## SiGe (space group R-3m), ε_biax = +2% in the (0001) plane
PBE results
a-axis length: 4.046 Å
lattice parameter c: 19.32 Å
volumetric mass density: 3.663 g/cm^3
mean nearest-neighbor separation: 2.435 Å
smallest first-neighbour distance of silicon: 2.435 Å
longest Si–neighbour distance in the first coordination sphere: 2.445 Å

## TaAsI (space group P-6m2)
PBE+D3(BJ) results
a-axis length: 3.538 Å
lattice parameter c: 12.39 Å
volumetric mass density: 9.465 g/cm^3
mean nearest-neighbor separation: 2.711 Å

## Ga4PAs3 (space group R3m)
PBEsol results
a-axis length: 3.963 Å
lattice parameter c: 38.82 Å
volumetric mass density: 5.043 g/cm^3
mean nearest-neighbor separation: 2.412 Å

## pyrite-type RuS2 (space group Pa-3), -3% uniaxial strain along [111]
PBE results
a-axis length: 5.622 Å
volumetric mass density: 6.180 g/cm^3
mean nearest-neighbor separation: 2.247 Å
smallest first-neighbour distance of ruthenium: 2.334 Å
longest Ru–neighbour distance in the first coordination sphere: 2.377 Å
mean transverse strain ε_trans: 0.856 %
measured: unstrained RuS2 (laurite, Pa-3): a = 5.57 Å (artificial crystals, X-ray diffraction), density 6.248 g/cm³ (X-ray density)

## RhPtCu3Al10 (space group Pm)
PBEsol results
a-axis length: 5.041 Å
b: 4.250 Å
lattice parameter c: 11.65 Å
volumetric mass density: 5.126 g/cm^3
mean nearest-neighbor separation: 2.508 Å
cell angle beta (conventional cell): 100.2 °

## AlB7N8 (space group Imm2)
PBE+D3(BJ) results
a-axis length: 2.576 Å
b: 26.62 Å
lattice parameter c: 4.530 Å
volumetric mass density: 2.295 g/cm^3
mean nearest-neighbor separation: 1.477 Å

## GdFeO3-type bismuth nickelate, ε_biax = +3% in the (001) plane
LDA results
a-axis length: 5.591 Å
b: 7.674 Å
lattice parameter c: 5.097 Å
volumetric mass density: 9.588 g/cm^3
mean nearest-neighbor separation: 2.013 Å
smallest first-neighbour distance of bismuth: 2.291 Å

## baddeleyite-type NbNO (space group P21/c), +1.5% biaxial strain in the (001) plane
PBEsol results
a-axis length: 5.027 Å
b: 5.091 Å
lattice parameter c: 5.123 Å
volumetric mass density: 6.338 g/cm^3
mean nearest-neighbor separation: 2.025 Å
smallest first-neighbour distance of niobium: 2.011 Å
measured: NbNO (P21/c): a = 4.97, b = 5.033, c = 5.193 Å (298 K, X-ray diffraction, on the paper's own axes)

## HfVS4, sheet, +0.8% uniaxial strain in its plane, at right angles to a shortest lattice vector
PBE results
a-axis length: 3.450 Å
b: 6.049 Å
mean nearest-neighbor separation: 2.432 Å
vertical distance between the top and bottom atoms: 2.943 Å
smallest first-neighbour distance of hafnium: 2.519 Å
longest Hf–neighbour distance in the first coordination sphere: 2.537 Å

## InGaAl2N4 (space group P3m1), ε_biax = -1% in the (0001) plane
PBE results
a-axis length: 3.218 Å
lattice parameter c: 10.72 Å
volumetric mass density: 5.087 g/cm^3
mean nearest-neighbor separation: 1.937 Å
smallest first-neighbour distance of aluminum: 1.877 Å
longest Al–neighbour distance in the first coordination sphere: 1.945 Å

## zinc germanium nitride (space group R3m), ε_biax = -0.8% in the (0001) plane
LDA results
a-axis length: 3.132 Å
lattice parameter c: 15.67 Å
volumetric mass density: 6.214 g/cm^3
mean nearest-neighbor separation: 1.854 Å
smallest first-neighbour distance of germanium: 1.767 Å
longest Ge–neighbour distance in the first coordination sphere: 1.945 Å

## HfTiSi2O8 (space group I-4m2), ε_biax = +1.2% in the (001) plane
PBE results
a-axis length: 6.578 Å
lattice parameter c: 5.918 Å
volumetric mass density: 5.324 g/cm^3
mean nearest-neighbor separation: 1.717 Å
smallest first-neighbour distance of hafnium: 2.121 Å
longest Hf–neighbour distance in the first coordination sphere: 2.252 Å